DFT results

| formula | symmetry | case | theory | remark | result | observed |
|---|---|---|---|---|---|---|
| chalcopyrite-type CuN₂P | - | (001) plane strained biaxially by +2.4% | MS0 | - | calculated minimum vertical band gap 2.340 eV | - |
| orthorhombic GeNbO₄ | Cmmm, #65 | under biaxial strain of +2% in the (001) plane, other dimensions fixed | PET-OMAD-S (machine-learned potential) | - | E_strain 13.06 meV atom⁻¹; average in-plane stress (tensile positive) 9.343 GPa | - |
| SrPb3Po4 | Pm-3m | - | TASK | - | electron effective mass m* 0.13 mₑ | - |
| tetragonal Ni₂Si₂Zr | I4/mmm, #139 | (100) plane strained biaxially by -1% | MACE-MPA-0 (machine-learned potential) | - | cell volume per atom 13.6 Å³/atom | unstrained Ni2Si2Zr (I4/mmm): volume 13.61 Å³/atom (diffraction) |
| tetragonal CuNi₆Ru | P4/mmm, #123 | - | hybrid DFT (HSE06) | - | calculated E_gap 0.00 eV | - |
| orthorhombic Bi₂CsNaO₁₂Ti₄ | Amm2, #38 | - | hybrid DFT (HSE06) | - | calculated E_gap 4.21 eV | - |
| V3AlN | Cmcm | - | BEEF-vdW | - | calculated E_gap 0.00 eV | - |
| rhombohedral INSr₂ | R-3m, #166 | - | DFT-PBEsol | - | enthalpy of formation -1.25 eV per atom | - |
| rhombohedral BiF₆Tl | R-3, #148 | - | PET-MAD-S 1.6 (machine-learned potential) | - | arithmetic mean of the Voigt and Reuss shear moduli 11.39 GPa; modulus of elasticity (Hill average) 28.58 GPa; elastic tensor component C11 24.44 GPa; elastic tensor component C12 8.43 GPa; elastic tensor component C13 20.79 GPa; elastic tensor component C33 58.52 GPa | - |
| monoclinic Pt₂SSeSnTe₄ | Cm, #8 | shear strain of +3% between the [001] and [010] directions | r²SCAN+D3(BJ) | - | average distance from each atom to its closest neighbor 2.591 angstrom; minimum distance from Te to its nearest neighbors 2.656 angstrom; maximum first-shell bond length around tellurium 3.577 angstrom | - |
| tetragonal AuCd₂GaS₄ | I-42m, #121 | - | hybrid DFT (HSE06) | - | enthalpy of formation -0.59 eV per atom | - |
| triclinic C₂₀H₁₄N₂O₈ | P-1, #2 | P = 8 GPa | r²SCAN+D3(BJ) | - | lowest ω_opt(Γ) (< 0 if imaginary) 53.68 cm-1 | - |
| tetragonal B₂Co₂Fe | P4/mbm, #127 | - | DFT-PBEsol | - | calculated E_gap 0.00 eV | - |
| orthorhombic AuSeTl | Cmcm, #63 | in the KAuSe lattice | DFT (LDA) | doubtful: it relaxed to a cell whose proportions differ from the given one's by over 8% | hole effective mass (harmonic mean over directions) 0.612 mₑ | - |
| rhombohedral Pb₆SSe₆Sn | R3m, #160 | - | MACE-MPA-0 (machine-learned potential) | without LO-TO splitting | highest optical phonon frequency at Γ 222 cm-1 | - |
| monoclinic AlCu₅Ni₂ | C2/m, #12 | - | OFR2 | - | calculated E_gap 0.00 eV | - |
| monoclinic BCl₅GeH₃NSi | P2₁/m, #11 | - | r²SCAN+D3(BJ) | - | hole effective mass (harmonic mean over directions) 2.583 mₑ | - |
| MnSn | C2/m | - | DFT (r2SCAN) | - | net magnetic moment μ 1.74 μ_B/atom | - |
| tetragonal Ba₂Ni₂Pd₂Sb₃ | I-4m2, #119 | in the Ba₂Pt₂Pd₂Sb₃ lattice | DFT (r2SCAN) | - | average distance from each atom to its closest neighbor 2.848 angstrom; ⟨dNN⟩ (Ni site, 3-fold coordination) 2.623 angstrom | - |
| cubic F₆In₂MnZn | Fm-3m, #225 | -3% [110] uniaxial strain, lateral dimensions fixed | HSEsol | - | calculated E_gap 3.51 eV | - |
| orthorhombic Ba₂Bi₂Sn | Cmc2₁, #36 | - | DFT (r2SCAN) | - | cell volume per atom 40.6 Å³/atom | - |
| cubic AlNbNiTa | F-43m, #216 | in the TaMoNiAl lattice | DFT (r2SCAN) | - | D(E) averaged from about 0.2 eV below to about 0.2 eV above EF 1.321 states/eV per atom; mean Fermi velocity ⟨vF⟩ 2.315 10⁵ m/s; arithmetic mean of the Voigt and Reuss shear moduli 33.90 GPa; modulus of elasticity (Hill average) 96.23 GPa; elastic tensor component C11 240.6 GPa; elastic tensor component C12 177.7 GPa | - |
| orthorhombic ordered Zr₀.₅Ti₀.₅S | Pmma, #51 | - | DFT (r2SCAN) | - | enthalpy of formation -1.65 eV per atom | - |
| monoclinic C₂₄H₂₀O₄ | P2₁/c, #14 | P = 2 GPa | DFT (LDA) | - | calculated minimum vertical band gap 0.261 eV | - |